DFT results

[DFT-PBEsol] PtAuAl [Cmme], 2 + 2 superlattice: DOS within ~0.4 eV of EF = 0.276 states/eV per atom
[DFT-PBEsol] CN2Zn [R-3m, #166]: CBM effective mass = 0.69 m_e
[DFT-r2SCAN] A-Nd2O3 (remark: doubtful: the cell isn't fully relaxed): maximum atom-resolved spin moment = 2.661 μB [experiment: ordered moment 1.87 μB (trigonal A-type, ceramic, for Nd, 0.28 K, neutron powder diffraction)]
[RPA@r²SCAN] CsCl-type MgY: ΔHf = -0.17 eV per atom [experiment: formation enthalpy -25.3 kJ/mol (by calorimetry)]
[DFT-r2SCAN] intermetallic Hf2TaNbCr8 [P-4m2, #115], superlattice with 1/1 periodicity: DOS within ~0.4 eV of EF = 0.644 states/eV per atom
[DFT-r2SCAN] intermetallic HfSn2 [Cmcm, #63]: cell volume per atom = 22.7 A^3/atom
[DFT-PBEsol] SrZnIn2Pb [I4mm]: ΔHf = -0.26 eV per atom
[PET-OMat-S (machine-learned potential)] intermetallic RhNi3 [I4/mmm, #139]: stiffness matrix element C44 = 126.8 GPa, Poisson's ratio (Voigt–Reuss–Hill average) = 0.302, polycrystalline longitudinal sound velocity = 5.706 km s⁻¹, aggregate shear-wave velocity VS = 3.038 km s⁻¹, Debye temperature ΘD from the average sound velocity = 444.7 K
[DFT-r2SCAN] ordered HgSe0.5S0.5 [P-4m2, #115], superlattice with 2/2 periodicity: cell volume per atom = 27.9 A^3/atom
[DFT-HSE06] NiPtO4 [P-3m1], 1 + 1 superlattice (remark: doubtful: it includes the strain energy of another functional's geometry): ΔHf = -0.46 eV per atom
[DFT-HSE06] Ba2BiO6Sb [C2/m, #12], superlattice with 1/1 periodicity: theoretical bandgap = 2.82 eV
[DFT-HSE06] CNNbSc [P-6m2, #187], superlattice with 2/2 periodicity: theoretical bandgap = 0.00 eV
[DFT (LDA)] MoS2SeTeTi [P3m1, #156], superlattice with 1/1 periodicity: DOS within ~0.4 eV of EF = 0.354 states/eV per atom
[DFT-r2SCAN] ordered Cd0.5Zn0.5S [R3m, #160]: ΔHf = -0.85 eV per atom
[DFT-PBEsol] As2Cu2GeS2Si [R3m, #160], superlattice with 1/1 periodicity: ΔHf = -0.25 eV per atom
[DFT-HSE06] LiCuAl2Se4 [I-4]: cell volume per atom = 22.4 A^3/atom
[OFR2] Cu3Au-type MnNi3: theoretical bandgap = 0.00 eV [experiment: band gap 0 eV (ordered fcc, metallic, no gap)]
[DFT-HSE06] Dy2VAsO8 [I-4m2], 1 + 1 superlattice: maximum atom-resolved spin moment = 4.943 μB
[MACE-MPA-0 (machine-learned potential)] Cl6CuInKRb [F-43m, #216], superlattice with 1/1 periodicity: ΔHf = -1.43 eV per atom
[MS0] ordered ZnTe0.5Se0.5 [I-42d, #122]: CBM effective mass = 0.10 m_e
[DFT-PBEsol] nickel tin nitride (NiSnN2) [I-42d, #122]: DOS within ~0.4 eV of EF = 0.656 states/eV per atom
[DFT-r2SCAN] intermetallic MnCuCo4Sn2 [P4/mmm, #123], superlattice with 1/1 periodicity (remark: doubtful: it relaxed to a cell whose proportions differ from the given one's by over 8%): DOS within ~0.4 eV of EF = 0.670 states/eV per atom, spin polarization P close to the Fermi level = -38.27 %, GH = 75.24 GPa, modulus of elasticity (Hill average) = 192.9 GPa, stiffness matrix element C11 = 261.0 GPa, stiffness matrix element C12 = 54.47 GPa
[MACE-MPA-0 (machine-learned potential)] Zr8MnNi [C2/m], 1 + 1 superlattice: bulk modulus B = 97 GPa
[HSE12s] YNi2SiGe [P4/nmm], 1 + 1 superlattice: theoretical bandgap = 0.00 eV
[DFT-r2SCAN] PbSn2S2Te [Cmc21]: theoretical bandgap = 1.46 eV
[DFT-r2SCAN] alpha-ZrSi [Pnma]: theoretical bandgap = 0.00 eV [experiment: band gap 0 eV (B27, metallic, no gap)]
[DFT-HSE06] La2N2Ni2SiSn [P21/m, #11], superlattice with 2/2 periodicity: cell volume per atom = 16.6 A^3/atom
[PET-MAD-S 1.6 (machine-learned potential)] Cu3Au-type Pd3Sn: cell volume per atom = 16.1 A^3/atom [experiment: volume 15.71 Å³/atom (diffraction)]
[DFT-r2SCAN] cobalt palladium boride (CoPdB2) [Pmc21, #26], superlattice with 1/1 periodicity: cell volume per atom = 9.1 A^3/atom
[PET-MAD-S 1.6 (machine-learned potential)] CsCu2RbSSe [Amm2, #38], superlattice with 1/1 periodicity: GH = 7.68 GPa, modulus of elasticity (Hill average) = 19.96 GPa, frequency of the highest optical mode at Γ in the computed cell = 404.0 cm⁻¹, Poisson's ratio (Voigt–Reuss–Hill average) = 0.300, polycrystalline longitudinal sound velocity = 2.676 km s⁻¹, aggregate shear-wave velocity VS = 1.431 km s⁻¹
[HISS+SOC] BrLuO, freestanding sheet, parallel-stacked bilayer, Br on top of Br: E_vac − E_CBM = 2.82 eV
[MACE-MPA-0 (machine-learned potential)] ordered Si0.5Sn0.25Ge0.25 [P-4m2, #115], superlattice with 2/2 periodicity: bulk modulus B = 69 GPa